Benchmark for Ag3AsS4 (Pmn21)

Volume
- calculated, PET-OMAD-S+D3(BJ) (machine-learned potential): 20.47 Å³/atom
- calculated, r²SCAN+D4: 21.93 Å³/atom
- calculated, PET-MAD-S 1.6 (machine-learned potential): 22.3 Å³/atom
- calculated, r²SCANh: 22.62 Å³/atom
- calculated, PET-OMat-S (machine-learned potential): 23.23 Å³/atom
- calculated, DFT (r2SCAN): 22.58 Å³/atom
- calculated, rev-vdW-DF2: 22.56 Å³/atom
- calculated, DFT-PBEsol: 21.74 Å³/atom
- calculated, hybrid DFT (HSE06): 23.05 Å³/atom
- calculated, MACE-MPA-0 (machine-learned potential): 23.44 Å³/atom
- calculated, r²SCAN-L: 22.59 Å³/atom
- calculated, DFT-PBE: 23.23 Å³/atom
- calculated, PET-OMAD-S (machine-learned potential): 21.76 Å³/atom
- calculated, r²SCAN+D3(BJ)-ATM: 21.96 Å³/atom
- measured: 22.33 Å³/atom (diffraction)